Compound & Space group & System & Method & Remark & Work function [eV] & measured \\
\hline
MnFeP$_{2}$Te$_{6}$ & - & freestanding sheet & HSEsol & doubtful: this k-mesh is coarse for a metal & 5.00 & - \\
CsCl-type LaZn(1 1 0) slab & Pm$\bar{3}$m & slab thickness = 8.0 Å & PBE+D4 & - & 3.10 & - \\
Pd(1 1 1) slab & - & slab thickness = 13.7 Å & DFT (PBE) & - & 5.26 & work function = 5.68 eV (single crystal, (111) face, photoelectron threshold yield in ultrahigh vacuum) \\
epsilon-Cu3Sn & Pmmn & (001) surface, 9.6 Å film & DFT (PBEsol) & - & 4.37 & - \\
cobalt platinum silicide Co$_{2}$PtSi$_{6}$ & P$\bar{3}$m1 & (10$\bar{1}$0) surface plane, slab thickness = 6.6 Å & DFT (PBEsol) & - & 4.94 & - \\
niobium vanadium carbide Nb$_{3}$VC$_{2}$ & P3m1 & (11$\bar{2}$0) surface plane, slab thickness = 4.6 Å & HSE06 hybrid DFT & - & 3.35 & - \\
beta-WP$_{2}$(0 1 0) slab & - & slab thickness = 11.1 Å & DFT-LDA & - & 5.10 & - \\
YAuPb & F-43m & (110) surface, 14.3 Å film & DFT (PBE) & - & 3.83 & - \\